First-principles data

According to PBEsol, rutile NiF2 (P42/mnm) has a lattice parameter a of 4.634 Å and a unit-cell parameter c of 3.039 Å. Measurements on NiF2 (P42/mnm) find a = 4.651, c = 3.084 Å (tetragonal).
According to PBEsol, ZnCl2 (zinc chloride) (Pna21, #33) has a lattice parameter a of 6.367 Å, a length of lattice vector b of 7.711 Å, a unit-cell parameter c of 6.083 Å, a theoretical density of 3.031 g/cm³, a mean distance to the closest neighbouring atom of 2.263 Å and a minimum interatomic distance of 2.262 Å. In experiments on it, a = 6.443, b = 7.693, c = 6.125 Å (X-ray diffraction, on the paper's own axes) and the density is 2.98 g/cm³ (δ, calculated from lattice parameters).
According to PBEsol, Ni3Ru3ZrSc (P-4m2, #115) has a lattice parameter a of 3.842 Å and a unit-cell parameter c of 7.403 Å.
At the r2SCAN level, Br substituting for Se in a sheet of In2SeS (1 in 9) shows a lattice parameter a of 3.977 Å, a geometric thickness (center to center of the outermost atoms) of 5.268 Å, a ⟨d⟩ from the doped site to its 3 NNs of 2.828 Å and a relative variation of the area per atom of 0.881 %.